Computed values

| Formula | Symmetry | Case | Method | Result | observed |
|---|---|---|---|---|---|
| TaTi5Pt2 | P-4m2 | - | HSE06 hybrid DFT | mean atomic volume 16.0 A^3/atom | - |
| LiLa2RuO6 | P2_1/c | (001)-plane biaxial strain: -2.4% | r2SCAN meta-GGA | largest local magnetic moment (spin contribution) 2.002 μB; median optical transition energy 6.731 eV; strain-induced change in total energy 9.220 meV atom⁻¹; average in-plane normal stress (+ tensile, − compressive) -4.880 GPa | unstrained LiLa2RuO6 (P21/c): ordered moment 2.2 μB (powder, for Ru, neutron diffraction) |